{"compound": "γ-ferric oxyhydroxide", "space_group": "Cmc21", "method": "r²SCAN+U+rVV10", "shear modulus [GPa]": 51, "Young's modulus [GPa]": 132}
{"compound": "LiYS2", "space_group": "R-3m", "method": "r²SCAN", "net magnetic moment [μB/atom]": 0.0}
{"compound": "urea (CH4ON2)", "space_group": "P-421m", "method": "r²SCAN+rVV10", "volume [Å³/atom]": 9, "expt.": "volume 9.07 Å³/atom (12 K, diffraction)"}
{"compound": "Al2SiS", "space_group": "I-42d", "method": "HSE", "calculated band gap [eV]": 1.8}
{"compound": "Ta2Al4C5", "space_group": "R-3m", "method": "r²SCAN", "bulk modulus [GPa]": 223}
{"compound": "thiospinel CuTi2S4", "space_group": "Fd-3m", "method": "r²SCAN+rVV10", "volume [Å³/atom]": 18, "expt.": "volume 17.89 Å³/atom (293 K, diffraction)"}
{"compound": "Ti3GeO8", "space_group": "C222", "method": "r²SCAN", "shear modulus [GPa]": 69, "Young's modulus [GPa]": 185}
{"compound": "fluorite CdF2", "space_group": "Fm-3m", "method": "r²SCAN", "volume [Å³/atom]": 13, "expt.": "volume 13.03 Å³/atom (diffraction)"}
{"compound": "NaPd3H2", "space_group": "Cmmm", "method": "r²SCAN", "volume [Å³/atom]": 11}
{"compound": "Zr6Pd7Al16", "space_group": "Fm-3m", "method": "r²SCAN", "bulk modulus [GPa]": 141}
{"compound": "YZr3Al8", "space_group": "R3m", "method": "r²SCAN", "remark": "the magnetic order is undecided", "largest atomic moment [μB]": 0.18, "magnetisation [T]": 0.02, "size of the spin polarisation at Fermi level [%]": 20, "lead of parallel spins over the best other order [meV per magnetic atom]": 2}
{"compound": "BaHgS2(110) slab", "space_group": "Pmc21", "method": "r²SCAN+rVV10", "surface energy [J/m2]": 0.6}